[HSE] Ca6NiSb2 [P-62m]: density of states within about 0.4 eV of the Fermi level = 0.485 states/eV per atom
[HSE06+D3] Sb2SeTe2 [P-1]: volume = 30.6 Å³ per atom [lab value: Sb2SeTe2 (R-3m): volume 30.32 Å³/atom (302 K, diffraction)]
[HSE] Ni3CuAl4 [Pmmm], neutral vacancy on the Al sublattice (next to 4 Cu and 4 Ni), 32-atom cell, from the pure elements (remark: doubtful: it includes the strain energy of another functional's geometry): defect formation energy = 1.91 eV
[r2SCAN+D3(BJ)] NbSe2I2 [C2/m], sheet, 1 layer: energy of formation = -0.75 eV per atom
[r2SCAN+D3(BJ)] Y3Ge2 [P4/mbm]: energy of formation = -0.94 eV per atom
[HSE06+D3(BJ)] NpO2F2 [R-3m], sheet, 1 layer: ionization potential = 9.64 eV
[PBEsol+U] barium nickel tetrafluoride [Cmc2_1], (010) face, 21.6 Å film (remark: doubtful: it includes the strain energy of another functional's geometry): surface energy = 0.32 J/m²
[r2SCAN+D4] BeHg4Te5 [Cm], (010) face, 6.7 Å film: ionization potential = 5.18 eV
[r2SCAN+rVV10+SOC] Pd2AgCu3 [P4/mmm]: density of states within about 0.2 eV of the Fermi level = 0.232 states/eV per atom
[LDA] chalcopyrite copper gallium ditelluride, Mn replacing Cu, 1 in 8: net spin moment of the cell = 4.075 μB, largest spin moment on one atom = 4.348 μB
[r²SCAN] ditantalum carbide [P-31m], (11-20) face, 10.7 Å film: mean distance to the nearest neighbour = 2.141 Å, distance between the film's outermost nuclei = 9.455 Å, shortest distance between two atoms = 2.058 Å
[r²SCAN] LaRuGe3 [I4mm]: lattice constant a = 4.435 Å, lattice constant c = 10.14 Å, density = 7.621 g/cm³, mean distance to the nearest neighbour = 2.569 Å, shortest distance between two atoms = 2.372 Å
[HSEsol] Fe2Co3Ni2, (100)-oriented slab, about 8 Å thick (on the ordered crystal's own axes), with Cu for the outermost Fe: work function = 4.38 eV
[MACE-MPA-0 (machine-learned potential)] Y5Ir2 [P-1], Cu substituting for Ir, 1 in 8: substitution energy = 1.86 eV
[HSE] SrCa2In2Ge [Cmcm], (010) face, 17.5 Å film: density of states within about 0.2 eV of the Fermi level = 0.312 states/eV per atom
[r²SCAN] chalcopyrite zinc germanium diarsenide, Cl replacing As, 1 in 16: net spin moment of the cell = 1.926 μB, largest spin moment on one atom = 0.245 μB
[GGA-PBEsol] PdCuZn2 [P4/mmm], Pt replacing Pd, 1 in 8: substitution energy = -0.11 eV
[r²SCAN] Li3AlGa2O6 [C2/m]: mean electron mass = 0.47 electron masses
[HSE] AgZn5 [P-62m], neutral Zn-on-Ag antisite defect, 36-atom cell (remark: doubtful): density of states within about 0.4 eV of the Fermi level = 0.171 states/eV per atom
[r²SCAN] Ti2CrCN2 [Immm], (001) face, 13.3 Å film: calculated band gap = 0.00 eV
[r2SCAN+SOC] Pd6ZnIn5 [C2/m], (010) face, 20.5 Å film: density of states within about 0.2 eV of the Fermi level = 0.355 states/eV per atom
[GGA-PBEsol] Ag5Al6 [C2/m], Ge substituting for Al (next to 2 Ag and 10 Al), 1 in 18: substitution energy = 0.25 eV
[r²SCAN] Ta4CoSi [I422]: density of states within about 0.2 eV of the Fermi level = 0.852 states/eV per atom
[GGA-PBEsol] Ag2ZnSiO4 [I-4], (100) face, 4.9 Å film: electron affinity = 3.92 eV